DFT results

r2SCAN predicts that HfPbO4 (#13) has a crystallographic density Dx of 9.57 g/cm^3 and an E_coh of 5.78 eV per atom.
r2SCAN predicts that MoN9 (#87) has a V/N of 16.9 Å3/atom.
r2SCAN predicts that Pd8AuAl2 (C2/m) has a modulus of rigidity of 50 GPa and an E of 136 GPa.
r²SCAN+rVV10 predicts that PdNbS3 (#12) has a crystallographic density Dx of 4.92 g/cm^3, a decomposition energy ΔEd (compound minus competing phases) of 48 meV/atom, an E_coh of 4.97 eV per atom and a DOS at the Fermi level of 0.28 per eV per atom.
r²SCAN+rVV10 predicts that BaSn2As2 (P63/mmc) has a V/N of 29.0 Å3/atom.
r²SCAN+rVV10 gives BiSbPo2Te (#11) a V/N of 35.2 Å3/atom.
r2SCAN predicts that RbRaAs (F-43m) has a direction-averaged CLTE at room temperature (full QHA with r2SCAN) of 20.5 ppm/°C and a percentage of the positive CTE contribution offset by negative-Grüneisen modes at room temperature (r2SCAN) of 1 %.
r²SCAN+rVV10 predicts that VNb4Ta18CrS16 (#6) has a crystallographic density Dx of 9.86 g/cm^3, an E_coh of 6.73 eV per atom and a DOS at the Fermi level of 0.226 per eV per atom.
HSE06 predicts that PbHgCs2 (#63) has a calculated Eg of 0.71 eV.
Experiment gives MnNiLa2O6 (P21/c) a saturation moment per atom of 0.42 μB (polycrystal, magnetization at 5 K). Experiment gives MnNiLa2O6 (double perovskite) an ordered moment of 3 μB (ceramic, for Mn, neutron diffraction). r²SCAN+U predicts that MnNiLa2O6 (#9) has a largest atomic magnetic moment of 2.61 Bohr magnetons, a magnetisation μ0M of 0.00 T and an energy of the lowest non-ferromagnetic order relative to the ferromagnetic state of -34 meV per magnetic atom.
r2SCAN gives TaMgN2 (#62) (spin-restricted) a calculated Eg of 0.60 eV.
In experiments on PdIn (Pm-3m), the formation enthalpy is -122.8 kJ/mol (powder, 320 K, liquid-tin solution calorimetry). LDA gives PdIn (Pm-3m) a ΔEf of -0.54 eV per atom.
r²SCAN+U predicts that MnFe2In3O9 (Cmcm) has a modulus of rigidity of 74 GPa and an E of 197 GPa.
r²SCAN+U predicts that V5InO12 (#15) has a total magnetic moment per atom of 0.00 Bohr magnetons per atom.
r2SCAN gives Mn2MgSr2As2O2 (#139) a calculated Eg of 1.00 eV.
r²SCAN+rVV10 predicts that a GaInZnS4(100) slab (#82) has a specific surface energy of 0.71 J m-2.
r²SCAN+U gives Fe2VO4 (Imma) a V/N of 10.9 Å3/atom.
PBEsol+DMFT at 600 K with a fixed double counting, paramagnetic gives AlFeCr (#156) (double counting: fixed, kelvin: 600) a band gap of the paramagnetic state from DMFT of 0.0 eV, a long-time local moment from DMFT of 2.00 Bohr magnetons and an instantaneous local moment from dynamical mean-field theory of 2.78 Bohr magnetons.
a Pourbaix diagram (r²SCAN+rVV10, with tabulated energies of ions and oxides) predicts that Y2Be2B2O10H4 (#4) (pH: 7) has a Pourbaix decomposition energy at pH 7 and 1.23 V of 0.03 eV per atom, a fraction of non-O, non-H atoms dissolved or released as gas at pH 7 and 1.23 V of 67 % and a volume of oxygen-bearing solid decomposition products relative to the original volume at 1.23 V and pH 7 of 0.2.
r²SCAN+rVV10 predicts that RuNbCrSe6 (#12) has a crystallographic density Dx of 6.31 g/cm^3, a decomposition energy ΔEd (compound minus competing phases) of 45 meV/atom, an E_coh of 4.43 eV per atom and a DOS at the Fermi level of 0.26 per eV per atom.
r2SCAN predicts that Ta3Fe5O15 (#15) has a crystallographic density Dx of 6.27 g/cm^3, a decomposition energy ΔEd (compound minus competing phases) of 120 meV/atom and an E_coh of 6.11 eV per atom.
r²SCAN+rVV10 predicts that Zn2AlO6As (#11) has a V/N of 10.1 Å3/atom.
r2SCAN predicts that ordered W4.75Mo0.25Si (#47) has a total magnetic moment per atom of 0.00 Bohr magnetons per atom.
r2SCAN predicts that Pd16Ni2B3 (#12) (remark: the magnetic order is undecided) has a largest atomic magnetic moment of 0.67 Bohr magnetons, a magnetisation μ0M of 0.06 T, a magnitude of the spin polarisation P at the Fermi energy of 25 % and an energy of the lowest non-ferromagnetic order relative to the ferromagnetic state of 0.0 meV per magnetic atom.
r2SCAN predicts that a Hg2S2O7(011) slab (#3) has a specific surface energy of 0.10 J m-2.
r2SCAN gives In3O5 (#14) a calculated Eg of 0.77 eV.
r2SCAN predicts that BCN (P-3m1) has a ΔEf of -0.55 eV per atom.
r2SCAN gives CuIr2Ni (#99) a bulk modulus B0 of 250 GPa.
r2SCAN predicts that Ba2Mn2NiZn4Ge3As2 (I4/mmm) has a largest atomic magnetic moment of 3.97 Bohr magnetons, a magnetisation μ0M of 0.00 T, a magnitude of the spin polarisation P at the Fermi energy of 0.00 % and an energy of the lowest non-ferromagnetic order relative to the ferromagnetic state of -374.5 meV per magnetic atom.
r2SCAN gives AlTi4C3 (#194) a V/N of 12.1 Å3/atom.
r2SCAN gives Y2Ge3N4 (#44) a ΔEf of -0.59 eV per atom.
r2SCAN predicts that Mo2YN3 (#10) has a largest atomic magnetic moment of 0.44 Bohr magnetons, a magnetisation μ0M of 0.00 T, a magnitude of the spin polarisation P at the Fermi energy of 0.00 % and an energy of the lowest non-ferromagnetic order relative to the ferromagnetic state of -21 meV per magnetic atom.